First-principles data

ordered CoGe0.25Si0.75 [No. 4] by GFN1-xTB (tight binding) → cell volume per atom 12 Å³ per atom
ordered Ge0.5Si0.5C [No. 187] by LDA → cell volume per atom 14 Å³ per atom
zinc-blende GaAs [F-43m] by PBEsol+D3(BJ) → cell volume per atom 22 Å³ per atom [experimental value: volume 22.59 Å³/atom (diffraction)]
Ni3GeSi2 [No. 6] by SevenNet-0 (machine-learned potential) → cell volume per atom 12 Å³ per atom
delafossite CuInO2 [R-3m] by r2SCAN+SOC → cell volume per atom 14 Å³ per atom [experimental value: volume 13.60 Å³/atom (diffraction)]
In3P2As [Imm2] by PBE+D4 → cell volume per atom 27 Å³ per atom
NiSc [Pm-3m] by LDA → cell volume per atom 15 Å³ per atom [experimental value: volume 15.94 Å³/atom (diffraction)]
Hf2TiSiO8 [No. 119], uniaxially strained by +2.4% along [110] by PET-OMat-S (machine-learned potential) → cell volume per atom 12 Å³ per atom
SeCrO6 [No. 103], pressurized to 2.5 GPa by PET-OMat-S (machine-learned potential) → cell volume per atom 13 Å³ per atom
rock-salt germanium monosulfide by PBE+SOC → cell volume per atom 20 Å³ per atom [experimental value: GeS (Pnma): volume 20.48 Å³/atom (diffraction)]
BaTi3O6 [No. 123], pressurized to 6 GPa by PBE → cell volume per atom 12 Å³ per atom
Nb4AsP3 [Cc], Cc order with 50% unlike pairs by PET-MAD-S 1.6 (machine-learned potential) → cell volume per atom 16 Å³ per atom
tetragonal TlInSe2 [I4/mcm] by r²SCAN → cell volume per atom 29 Å³ per atom [experimental value: volume 27.90 Å³/atom (diffraction)]
ordered In0.25Ga0.75P [No. 8], under biaxial strain of +1.2% in the (100) plane by PET-MAD-S 1.6 (machine-learned potential) → cell volume per atom 22 Å³ per atom
ordered Ge0.75Sn0.25 [No. 156] by PW91 → cell volume per atom 27 Å³ per atom
NbW [Pm-3m] by PBEsol → cell volume per atom 16 Å³ per atom
TaNb2VN4 [No. 160], pressurized to 1.5 GPa by PBE → cell volume per atom 10 Å³ per atom
La2FeTiO6 [No. 225] by PBEsol → cell volume per atom 12 Å³ per atom
NiCu2Zn [No. 123] by CHGNet 0.3.0 (machine-learned potential) → cell volume per atom 12 Å³ per atom [experimental value: volume 12.01 Å³/atom (diffraction)]
HfMoSe2Te2 [No. 10] by PBEsol (remark: doubtful: it relaxed to a cell whose proportions differ from the given one's by over 8%) → cell volume per atom 24 Å³ per atom
YAl2InN4 [No. 65] by PBE → cell volume per atom 12 Å³ per atom
YInN2 [No. 123], under biaxial strain of -1% in the (001) plane by PET-OMat-S (machine-learned potential) → cell volume per atom 14 Å³ per atom
Y2In2AlN5 [No. 44], pressurized to 9 GPa by PBE → cell volume per atom 12 Å³ per atom
titania [No. 154] by MACE-MPA-0 (machine-learned potential) → cell volume per atom 20 Å³ per atom [experimental value: TiO2 (P42/mnm): volume 10.39 Å³/atom (300 K, diffraction)]